DFT results

Pt4Pd4Zn (I4/mmm), (110) surface, 17.4 Å film
functional: DFT (LDA)
density of states within about 0.2 eV of the Fermi level: 1.271 states/eV per atom

(010) AuBaSbSe₃ surface (#11), 6.1 Å film
functional: rev-vdW-DF2
ionization potential: 4.71 eV

(0001) Ba₃C₃N₃Rh surface (#176), 5.7 Å film
functional: hybrid DFT (HSE06)
electron affinity: 1.41 eV

C₂Eu (#139)
functional: hybrid DFT (HSE06)
net moment: 2.30 μB per atom
expt.: C2Eu (C2/c): saturation moment per atom = 2.233 μB (ceramic, 2.5 K, vibrating sample magnetometry up to 14 T)